Computed values

Crystal & Symmetry & lab value & Theory & Volume [Å³/atom] \\
\hline
YCu₃Ga₄O₁₂ & C2/m & - & r²SCAN & 11.6 \\
ScVNiAl & F-43m & - & r²SCAN & 15.0 \\
CaMg4CdP4 & P-3m1 & - & r²SCAN & 20.9 \\
BaAg₂CdSb₂ & P2₁/m & - & r²SCAN+rVV10 & 26.8 \\
Tl2HfO2F2 & P-3m1 & - & HSE & 17.8 \\
K₂ThF₆ & P-62m & - & r²SCAN+rVV10 & 15.5 \\
Ba2YInSe5 & Cmc21 & volume 29.37 Å³/atom (153 K, diffraction) & r²SCAN+rVV10 & 29.7 \\
CaBe(OH)₄ & I222 & - & HSE & 8.2 \\